Simulation summary

| Compound | Space group | Case | Functional | Remark | Result | measured |
|---|---|---|---|---|---|---|
| MnCr<sub>2</sub>O<sub>4</sub> | I4<sub>1</sub>md, tetragonal | - | DFT-PBE | - | computed lowest direct bandgap 1.259 eV | MnCr2O4 (Fd-3m): band gap = 2.5 eV (single crystal, 10 K, optical conductivity onset from reflectivity) |
| Mg3ZnSe4 | P-43m | - | AM05 | - | computed lowest direct bandgap 2.072 eV | - |
| wurtzite BN | - | - | rev-vdW-DF2 | - | computed lowest direct bandgap 8.280 eV | BN (hexagonal (layered), P63/mmc): smallest direct gap = 6.42 eV (film, 300 K, photocurrent excitation spectroscopy) |
| Mo<sub>2</sub>SeS<sub>3</sub> | - | two-dimensional structure | r2SCAN+rVV10 | - | computed lowest direct bandgap 1.904 eV | - |
| Ba2BiSbO6 | Fm-3m | - | HSE06@PBE | - | computed lowest direct bandgap 4.003 eV | - |
| cubic perovskite RbMgF<sub>3</sub> | - | - | PW91 | - | computed lowest direct bandgap 7.099 eV | - |
| InI | - | sheet, -0.8% biaxial strain in its plane | HSEsol | - | computed lowest direct bandgap 2.523 eV | - |
| ilmenite NaBiO<sub>3</sub> | R-3, rhombohedral | applied [11-20]–[1-100] shear of +3.6% | DFT-PBEsol | - | computed lowest direct bandgap 1.282 eV | - |
| PbZrO<sub>3</sub> | Amm2, orthorhombic | - | DFT-PBEsol | - | computed lowest direct bandgap 2.834 eV | - |
| AsF<sub>5</sub> | I4/m, tetragonal | +1.6% biaxial strain parallel to (001), zero out-of-plane strain | PBE+D3 | doubtful: it relaxed to a cell whose proportions differ from the given one's by over 8% | computed lowest direct bandgap 3.230 eV | - |
| InGaAs<sub>2</sub> | P3m1, trigonal | (11-20) biaxial strain, ε = -0.75% | DFT-HSE06 | doubtful: the step to a band edge, which was taken from another method's bands, may not hold here | computed lowest direct bandgap 0.426 eV | unstrained Ga0.5In0.5As (alloy, F-43m): band gap = 0.75 eV |
| ZnO | P4<sub>2</sub>/mnm, tetragonal | - | DFT-r2SCAN | - | computed lowest direct bandgap 1.197 eV | ZnO (wurtzite, P63mc): band gap = 3.2 eV |
| ScAlAs<sub>2</sub> | P3m1, trigonal | same cell size and shape as GaAlAs<sub>2</sub> | DFT-HSE06 | - | computed lowest direct bandgap 2.537 eV | - |
| SnGeSi<sub>2</sub>O<sub>8</sub> | P1, triclinic | (001) biaxial strain, ε = +3% | HSE06@PBE | - | computed lowest direct bandgap 4.886 eV | - |
| cubic BaZrO3 | Pm-3m | - | WC | - | computed lowest direct bandgap 3.341 eV | smallest direct gap = 5.3 eV (cubic perovskite, Gamma-Gamma) |
| Na<sub>3</sub>AgO<sub>3</sub> | P4<sub>2</sub>/mnm, tetragonal | same cell size and shape as Na<sub>3</sub>CuO<sub>3</sub> | PBE0 | - | computed lowest direct bandgap 3.969 eV | - |
| zinc-blende CdS | F-43m | +1.5% biaxial strain in the (110) plane | GW (G0W0 from PBE) | - | computed lowest direct bandgap 1.805 eV | unstrained CdS (F-43m): band gap = 2.5 eV |
| Ga6AlN7 | C2/m | - | HSE06@PBE | - | computed lowest direct bandgap 2.068 eV | - |
| TlBr | Pm-3m, cubic | same cell size and shape as TlCl | HSE06@PBE | - | computed lowest direct bandgap 1.849 eV | unstrained TlBr (CsCl structure, Pm-3m): smallest direct gap = 3.02 eV (4.2 K, X6+ to X6-) |
| Ta2O5 | Pmm2 | - | mBJ | - | computed lowest direct bandgap 3.915 eV | Ta2O5 (Amm2): band gap = 4.0 eV (powder, diffuse reflectance) |
| MgSb2TiS6 | R3 | - | DFT-PBEsol | - | computed lowest direct bandgap 0.808 eV | - |
| GaS | - | two-dimensional structure | DFT-PBE | - | computed lowest direct bandgap 2.343 eV | - |
| SnF<sub>2</sub> | P4<sub>1</sub>2<sub>1</sub>2, tetragonal | +2% biaxial strain parallel to (110), zero out-of-plane strain | PBEsol0 | - | computed lowest direct bandgap 5.521 eV | - |
| RbFeTe<sub>2</sub> | C2/c, monoclinic | same cell size and shape as KFeTe<sub>2</sub> | DFT-HSE06 | - | computed lowest direct bandgap 1.448 eV; largest atomic spin magnetic moment 3.528 Bohr magnetons | - |
| BaSrZr<sub>2</sub>O<sub>6</sub> | Pmm2, orthorhombic | - | DFT-PBEsol | - | computed lowest direct bandgap 3.471 eV | - |
| Sc<sub>2</sub>AlN<sub>3</sub> | Immm, orthorhombic | +1% biaxial strain parallel to (001), zero out-of-plane strain | PW91 | - | computed lowest direct bandgap 1.661 eV | - |
| Ga<sub>2</sub>AlP<sub>3</sub> | P3m1, trigonal | - | DFT (LDA) | - | computed lowest direct bandgap 1.916 eV | - |
| HfSSe | P3m1, trigonal | +1% biaxial strain parallel to (0001), zero out-of-plane strain | GW (G0W0 from LDA) | - | computed lowest direct bandgap 2.384 eV | - |
| InGa<sub>4</sub>P<sub>5</sub> | Imm2, orthorhombic | - | WC | - | computed lowest direct bandgap 1.118 eV | - |
| HfZr2GeO8 | I-4 | +0.5% biaxial strain in the (001) plane | HSE06@PBE | - | computed lowest direct bandgap 6.293 eV | - |
| MgZnGe<sub>2</sub>O<sub>6</sub> | C2/c, monoclinic | - | DFT-HSE06 | - | computed lowest direct bandgap 4.498 eV | - |
| Sc<sub>3</sub>InN<sub>4</sub> | C2/m, monoclinic | - | DFT (LDA) | - | computed lowest direct bandgap 1.370 eV | - |